According to r2SCAN, Ag2ZnTiS2Te2 (No. 42) has a lowest optical phonon frequency at Γ (imaginary shown as negative) of 35.18 1/cm.
According to rSCAN, Mg2STe (No. 156) (+1.5% biaxial strain in the (0001) plane) has a V/N of 28.3 Å3/atom.
According to MACE-MPA-0 (machine-learned potential), VGe3S8 (No. 71) (remark: not the ground state) has a largest normal-mode wavenumber at the simulation cell's Brillouin-zone center of 345.9 1/cm.
According to LAK, infinite-layer SrCuO2 (+0.8% biaxial strain in the (001) plane) has a density of electronic states g(E) within roughly 0.2 eV on either side of the Fermi level of 0.178 states/eV per atom and an average electron speed at the Fermi level of 6.780 10⁵ m/s.
According to HSE06+D3(BJ), Nb2SnS3Se3 (P3m1) (remark: doubtful: it includes the strain energy of another functional's geometry) has a heat of formation of -0.82 eV/atom.
At the r2SCAN level, SnGe4O9 (C2) (remark: without LO-TO splitting) shows a highest phonon wavenumber at q = 0 (without LO–TO splitting) of 956 1/cm.
According to r2SCAN, NaCa2AsO (No. 123) has a V/N of 19.4 Å3/atom.
At the PET-OMat-S (machine-learned potential) level, CaP (calcium monophosphide) (No. 187) shows a V/N of 24.4 Å3/atom.
At the PBEsol level, NiAsSe (No. 31) shows a V/N of 16.7 Å3/atom. In the lab, NiAsSe (P213) shows a volume of 16.66 Å³/atom (diffraction).
According to r2SCAN, Nb2VRh (No. 123) (remark: without LO-TO splitting) has a highest phonon wavenumber at q = 0 (without LO–TO splitting) of 275 1/cm.
According to PBEsol, GaAlInBP4 (Pm) has a heat of formation of -0.18 eV/atom.
At the r2SCAN level, W4Ag (No. 139) shows an electrical resistivity at 300 K of 91.7 μΩ-cm.